DFT results

Sr2AlNbO6 (space group Fm-3m) by HSE06 hybrid DFT -> computed E_g^dir 4.52 eV
Th3Pd3Sb4 (space group I-43d) by r2SCAN meta-GGA -> D_calc 10.25 g/cm³, cohesive energy (E_coh) 5.18 eV per atom
MnHfN2 (space group I41/amd) by r2SCAN meta-GGA -> volume 11.3 A^3/atom
CsBeF3 (space group Pnma) by r2SCAN meta-GGA -> heat of formation -3.38 eV per atom
CuAlP2Se6 (space group P-31c) by r2SCAN+rVV10 -> magnetization M 0.00 μB per atom
Hf2MnIr (space group Cmcm) by r2SCAN meta-GGA -> magnetization M 0.00 μB per atom
NaTcO(AsO4) (space group C2/c), species: O2 by r2SCAN meta-GGA -> energy released on O2 uptake 2.07 eV per molecule, O2 mass uptake (step 1) 8.7 %
FeF4 (space group Fdd2) by r2SCAN+U+rVV10 -> volume 11.6 A^3/atom
ZnIn2Se4 (space group I-4) by r2SCAN+rVV10 -> heat of formation -0.74 eV per atom
Sr2RhH5 (space group I4mm) by r2SCAN with spin-orbit coupling -> VB-edge spin splitting Δ_v from r2SCAN 6 meV, conduction-band-edge spin splitting calculated with r²SCAN 1 meV, Rashba coupling strength α_R at the bottom of the conduction band in r2SCAN 0.08 eV Å, proportion of conduction band edge spin polarization along one axis, r2SCAN meta-GGA 50 %, overall single-axis fraction of the CBM spin texture (r2SCAN) 50 %
TlLaBr6 (space group F222) by r2SCAN+rVV10 -> volume 49.5 A^3/atom
Sr2HoRuO6 (space group P21/c) by DFT (PBE) -> heat of formation -2.46 eV per atom
MnCoIrSi (space group P4/nmm) by r2SCAN meta-GGA -> maximum on-site magnetic moment 3.41 Bohr magnetons, saturation magnetisation μ_0M_s 1.19 T, Fermi-level spin polarization magnitude 100 %, energy change from FM to the most stable non-FM ordering 82 meV per magnetic atom
AuSiP (space group P213) by r2SCAN meta-GGA -> magnetization M 0.00 μB per atom
KCuO2 (space group Cmcm) by r2SCAN meta-GGA -> heat of formation -1.16 eV per atom
NaCuSe (space group P4/nmm) by r2SCAN+rVV10 -> volume 18.4 A^3/atom [experimental value: volume = 19.11 Å³/atom (diffraction)]
CaBe(OH)4 (space group Cc) by r2SCAN+rVV10 -> D_calc 2.41 g/cm³
NaAlGe2As4 (space group I-4) by r2SCAN meta-GGA -> magnetization M 0.00 μB per atom
RuVO2F6 (space group P21) by r2SCAN+U -> magnetization M 0.00 μB per atom
Ba2FeRuO6 (space group R3m) by r2SCAN meta-GGA -> maximum on-site magnetic moment 3.69 Bohr magnetons, saturation magnetisation μ_0M_s 0.00 T, Fermi-level spin polarization magnitude 0.0 %, energy change from FM to the most stable non-FM ordering -18 meV per magnetic atom
Na5ReO6 (space group C2/m) by r2SCAN meta-GGA -> volume 11.8 A^3/atom [experimental value: volume = 10.83 Å³/atom (diffraction)]
Ti2Ni2Sn (space group P4/mbm) by r2SCAN meta-GGA -> modulus of elasticity in shear 73 GPa, elastic modulus (E) 189 GPa
V7As (space group Im-3m) by DFT (PBEsol) -> heat of formation -0.19 eV per atom
Li3TaS4 (space group Pmn21) by r2SCAN meta-GGA -> heat of formation -1.36 eV per atom